At the HSE06 level, rhombohedral C3Si5 in R3m shows a volume of 12.0 Å3/atom.

According to TM, SrGeN2 in I-42d has a volume of 14.2 Å3/atom.

In the lab, GaAs (F-43m) shows a volume of 22.59 Å³/atom (diffraction). At the PBEsol+D3 level, zinc-blende GaAs in F-43m shows a volume of 22.6 Å3/atom.

At the PBEsol level, tetragonal Ba2CuO2F2 in I4/mmm shows a volume of 15.6 Å3/atom.

According to LAK, LaGaSe2 in Pmn21 has a volume of 26.6 Å3/atom.

At the HSE06 level, Cu2GaAlSe4 in I-42m shows a volume of 22.0 Å3/atom.

At the PBEsol level, tetragonal MoAgNi2 in I-4m2 shows a volume of 13.0 Å3/atom.

At the HISS level, tetragonal RhCd2Zn3 in P4/mmm shows a volume of 16.4 Å3/atom.